hybrid DFT (HSE06) predicts that Li4HfTiN4 (P2/m) has a theoretical band gap of 2.10 eV.

DFT (r2SCAN) gives NiPdBe₂ (Fm-3m) a theoretical band gap of 0.00 eV.

hybrid DFT (HSE06) gives Bi2SnSe4 (P3m1) a theoretical band gap of 0.07 eV.

DFT (r2SCAN) gives Na₃BiO₄ (P2/c) a theoretical band gap of 1.66 eV. As measured, it has a band gap of 2.61 eV (monoclinic, powder).

DFT (r2SCAN) gives ScSiB₃O₈ (P2₁/c) a theoretical band gap of 4.44 eV.

G0W0 with spin-orbit coupling gives ZnBe₂I₄Br₂ (I-42d) a theoretical band gap of 5.46 eV.

DFT (r2SCAN) predicts that LiPdSb (Cmcm) has a theoretical band gap of 0.00 eV.

hybrid DFT (HSE06) predicts that AgBiF₄ (P4/mmm) has a theoretical band gap of 3.81 eV.

hybrid DFT (HSE06) gives ThSnTe₄ (Cmc2₁) a theoretical band gap of 1.13 eV.

hybrid DFT (HSE06) gives HfTiCl4 (Pmmn) a theoretical band gap of 1.30 eV.

r2SCAN+rVV10 predicts that Mg5GeSb2 (R-3m) has a theoretical band gap of 0.53 eV.

hybrid DFT (HSE06) gives CsNbB₂O₆ (Pmn2₁) a theoretical band gap of 4.81 eV.

hybrid DFT (HSE06) predicts that Ba₂YCl₇ (P2₁/c) has a theoretical band gap of 6.15 eV.

DFT (r2SCAN) gives Mg₃TiN₃F (R3m) a theoretical band gap of 1.98 eV.

DFT (r2SCAN) gives La2Au2In (P4/mbm) a theoretical band gap of 0.00 eV.

DD-RSH-CAM with spin-orbit coupling gives HgAlS2 (P-1) a theoretical band gap of 3.32 eV.

hybrid DFT (HSE06) predicts that NaNO3 (R3m) has a theoretical band gap of 4.67 eV.

hybrid DFT (HSE06) gives Cs₂KSc₃Hf₂S₁₀ (Cm) a theoretical band gap of 2.59 eV.

an optimally tuned hybrid with spin-orbit coupling gives BaBeAlI7 (P1) a theoretical band gap of 5.05 eV.

hybrid DFT (HSE06) gives K₃Al₂V₃O₁₂ (Ia-3d) a theoretical band gap of 4.87 eV.

hybrid DFT (HSE06) gives In₂HfCl₆ (Fm-3m) a theoretical band gap of 4.11 eV.

DFT (r2SCAN) predicts that La2Rh2Au (Cmmm) has a theoretical band gap of 0.00 eV.

hybrid DFT (HSE06) predicts that CaMg₂P₂ (P-3m1) has a theoretical band gap of 2.08 eV.

hybrid DFT (HSE06) predicts that barium tellurite (P2₁/m) has a theoretical band gap of 3.85 eV. Experimentally, it has a band gap of 3.7 eV (powder, diffuse reflectance).

GW (G0W0@r2SCAN) gives SrGa2As2O7 (R32) a theoretical band gap of 6.70 eV.

DFT (r2SCAN) predicts that Na3TmTl4 (I-4m2) (remark: 4f levels left out) has a theoretical band gap of 0.00 eV.

hybrid DFT (HSE06) gives Cs2LiAsO4 (Cmc21) a theoretical band gap of 5.95 eV.

DFT (r2SCAN) gives ordered K₀.₅Na₀.₅ReN₂ (P-3m1) a theoretical band gap of 0.00 eV.

DFT-LDA gives NaYRuH6 (F-43m) a theoretical band gap of 2.47 eV.

hybrid DFT (HSE06) predicts that ammonium chloride (P-43m) has a theoretical band gap of 6.59 eV.

hybrid DFT (HSE06) predicts that NaAlSi₂C₃ (P6₃/mmc) has a theoretical band gap of 2.95 eV.

DD-r2SCANH gives potassium oxide (P-62m) a theoretical band gap of 5.19 eV.